DFT results

DFT-HSE06 run on In₂Te₃ in Fddd, No. 70 finished: calculated energy band gap = 0.00 eV [expt.: In2Te3 (F-43m): band gap 1.2 eV]
HISS+SOC run on WMo₂S₃Se₃ in Cm, No. 8 finished: calculated energy band gap = 1.45 eV
DFT-r2SCAN run on Hg₃Be₂Se₄Te in Imm2, No. 44, cell parameters taken from Cd₃Be₂Se₄Te finished: calculated energy band gap = 0.20 eV
DD-RSH-CAM run on C₈H₁₀ClN₃O in P1̄, No. 2, at a pressure of 1 GPa finished: calculated energy band gap = 5.14 eV
DFT-PBEsol run on U2Fe2Ga in P4/mbm finished: calculated energy band gap = 0.00 eV
DFT-HSE06 run on GaAl₂As₃ in P3m1, No. 156, +3.6% biaxial strain parallel to (0001) finished: calculated energy band gap = 1.34 eV
WC run on FeNi₂Al₃ in P4/mmm, No. 123 finished: calculated energy band gap = 0.00 eV
DFT-HSE06 run on Pd₂PtCd₂S₈ in C2/m, No. 12 finished: calculated energy band gap = 1.03 eV
B3PW91 run on MgHg₄STe₄ in I4̄m2, No. 119 finished: calculated energy band gap = 0.74 eV
evGW0@r2SCAN run on C₂F₆Se in P2₁/m, No. 11, at a pressure of 3 GPa finished: calculated energy band gap = 6.53 eV
DFT-r2SCAN run on Ni₃AuSn₂ in P6₃/mmc, No. 194, +1.5% biaxial strain parallel to (0001) finished: calculated energy band gap = 0.00 eV
DFT-HSE06 run on NbAu in P4/mmm, No. 123, -1% biaxial strain parallel to (001) finished: calculated energy band gap = 0.00 eV
r2SCANh run on RbY₂TlSe₄ in P6̄m2, No. 187 finished: calculated energy band gap = 2.61 eV
HSE06+D3 run on C4H12Br6O4Ta2 in P-1, -1.5% biaxial strain in the (001) plane finished: calculated energy band gap = 3.60 eV
BLYP run on LaOs₂Hg₂C in P4/mmm, No. 123 finished: calculated energy band gap = 0.00 eV
rVV10 run on CH₄N₂S in P2₁2₁2, No. 18 finished: calculated energy band gap = 2.92 eV
DFT-HSE06 run on Y₃Ru₂Zn₄ in C2/m, No. 12, +1% biaxial strain parallel to (001) finished: calculated energy band gap = 0.00 eV
HSE06+D3 run on Sc₂CI₂ in P3̄m1, No. 164, -1% biaxial strain parallel to (0001) finished: calculated energy band gap = 0.56 eV
DFT-HSE06 run on Nb2TiMo in P4/mmm, +1% uniaxial strain along [001] finished: calculated energy band gap = 0.00 eV
DFT-r2SCAN run on TaMoS₂Se₂, 2D form, uniaxially strained by +4% along a shortest lattice vector finished: calculated energy band gap = 0.00 eV
DFT-r2SCAN run on SrCuMnGe₂ in I4̄m2, No. 119, +1% uniaxial deformation along [001] finished: calculated energy band gap = 0.00 eV
AM05 run on Ba₃ZrTi₂O₉ in P3̄m1, No. 164 finished: calculated energy band gap = 2.09 eV
DFT-HSE06 run on UCu₂P₂O₁₀ in C2/m, No. 12, +2% biaxial strain parallel to (010) finished: calculated energy band gap = 3.81 eV
r2SCAN+rVV10 run on WPt₂Se₃Te₃ in Cm, No. 8, at a pressure of 4 GPa finished: calculated energy band gap = 0.00 eV
DFT-HSE06 run on TiO in P-62m, +1.5% biaxial strain in the (0001) plane, other dimensions held finished: calculated energy band gap = 0.00 eV
PBEsol0 run on Bi₄Te₄SeS in P2/m, No. 10, -2.25% uniaxial deformation along [010] finished: calculated energy band gap = 1.44 eV
BEEF-vdW run on Fe₃Al₅ in Cmmm, No. 65 (remark: doubtful) finished: calculated energy band gap = 0.00 eV
SOGGA11-X run on InPbGaF₆ in P312, No. 149 finished: calculated energy band gap = 5.56 eV
HISS run on C₁₀H₈Cl₂F₂N₂Pt in P1̄, No. 2, at a pressure of 1.5 GPa finished: calculated energy band gap = 4.21 eV
DFT-r2SCAN run on FeSi₂ in Fm3̄m, No. 225, applied [110]–[001] shear of +1.5% finished: calculated energy band gap = 0.00 eV [expt.: unstrained FeSi2 (beta (orthorhombic), Cmce): band gap 0.81 eV (single crystal, 4 K, optical transmission)]
DFT-PBEsol run on InSn₂Sb₃ in Cm, No. 8, cell parameters taken from AuSn₂Sb₃ finished: calculated energy band gap = 0.00 eV
DFT-HSE06 run on TlNiScF₆ in P312, No. 149 finished: calculated energy band gap = 5.73 eV